| Formula | Symmetry | Case | Functional | Remark | Result | observed |
|---|---|---|---|---|---|---|
| BaPbHf2O6 | P4/mmm | - | r2SCAN+SOC | doubtful | hole mass (harmonic mean over directions) 0.578 m_e | - |
| Sr2TiNbO6 | P4/mmm | - | PBEsol | - | density of states within about 0.2 eV of the Fermi level 0.190 states/eV per atom | - |
| CuZr | Cmcm | - | PBEsol | - | density of states within about 0.2 eV of the Fermi level 0.919 states/eV per atom; mean Fermi velocity 2.435 10⁵ m/s; energy relative to the Cm structure 5.67 meV/atom | - |
| ordered GeS0.5Se0.25Te0.25 | C2/m | - | MACE-MPA-0 (machine-learned potential) | - | bulk modulus 59 GPa | - |
| ordered Ge0.5Si0.5O2 | Cmmm | ε_[100] = +2%, uniaxial | PBE0 | - | computed band gap 5.57 eV | - |
| YSc2AlN4 | P2/m | - | PET-OMAD-S (machine-learned potential) | - | formation energy -1.69 eV per atom | - |
| TaVS5 | P2/m | - | PET-MAD-S 1.6 (machine-learned potential) | - | shear modulus (Hill average) 23.28 GPa; Young's modulus (Hill average) 61.23 GPa | - |
| CeCu2SiGe | I4mm | +0.8% isotropic strain within the (100) plane | PBEsol | doubtful | density of states within about 0.2 eV of the Fermi level 1.096 states/eV per atom; spin polarisation near the Fermi level 50.72 % | - |
| Bi2Sb4Se2Te7 | C2/m | ε_[010] = +0.8%, uniaxial | PBE+D3(BJ) | - | lattice constant a 22.05 Å; lattice constant b 4.277 Å; lattice constant c 10.13 Å; density 7.005 g/cm³; mean distance to the nearest neighbour 3.006 Å; shortest distance from Sb to its first shell of neighbours 2.967 Å | - |
| SiGe | R-3m | +0.75% biaxial strain in the (0001) plane | PBEsol | doubtful | electron effective mass 0.05 electron masses | - |
| Ag2InSn | P-6m2 | +1.5% uniaxial strain along [0001] | r²SCAN | doubtful | mean Fermi velocity 9.803 10⁵ m/s | - |
| ZrSiTe | P4/nmm | - | MACE-MPA-0 (machine-learned potential) | - | volume 23.8 Å³ per atom | volume = 21.58 Å³/atom (diffraction) |
| Fe5Co2Ni3 | P4/mmm | - | MACE-MPA-0 (machine-learned potential) | without LO-TO splitting | highest zone-center phonon 237 cm⁻¹ | - |
| Cr3B4 | Immm | +4.5% isotropic strain within the (100) plane | PET-MAD-S 1.6 (machine-learned potential) | - | volume 8.4 Å³ per atom | unstrained Cr3B4 (Immm): volume = 8.20 Å³/atom (diffraction) |
| Al4NPAs2 | R3m | at 3 gigapascals | r²SCAN | - | volume 18.3 Å³ per atom | - |
| In2AlGaO6 | R3 | -3% biaxial strain in the (0001) plane, other dimensions held | PBE | - | energy relative to the unstrained cell 31.85 meV/atom; mean in-plane stress, positive in tension -16.06 GPa | - |
| MoSeTe | R3m | +1% biaxial strain in the (0001) plane | LDA | - | volume 21.9 Å³ per atom | - |
| BaYSiH | P-6m2 | - | PET-OMat-S (machine-learned potential) | - | formation energy -0.45 eV per atom | - |
| Al2AsSb | R3m | - | PBE | - | lattice constant a 4.227 Å; lattice constant c 20.75 Å; density 3.890 g/cm³; mean distance to the nearest neighbour 2.541 Å; shortest distance from Sb to its first shell of neighbours 2.633 Å; longest distance from Sb to its first shell of neighbours 2.684 Å | - |
| ordered Sc0.5In0.5N | P3m1 | +2.4% isotropic strain within the (0001) plane | LDA | - | volume 14.2 Å³ per atom | - |
| TaSi5C6 | P3m1 | +1% isotropic strain within the (0001) plane | PBE | - | lattice constant a 3.170 Å; lattice constant c 15.69 Å; density 4.786 g/cm³; mean distance to the nearest neighbour 1.928 Å; shortest distance from Si to its first shell of neighbours 1.901 Å; longest distance from Si to its first shell of neighbours 1.933 Å | - |
| InAgO | P4/mmm | - | SevenNet-0 (machine-learned potential) | doubtful: it relaxed to a cell whose proportions differ from the given one's by over 8%; without LO-TO splitting | highest zone-center phonon 242 cm⁻¹ | - |
| omega-Ti | - | - | WC | - | density of states within about 0.2 eV of the Fermi level 0.965 states/eV per atom; mean Fermi velocity 2.320 10⁵ m/s; energy relative to the bcc structure -112.2 meV/atom | - |
| Cd3Be3SSe5 | P3m1 | - | HSE06 | - | computed band gap 2.11 eV | - |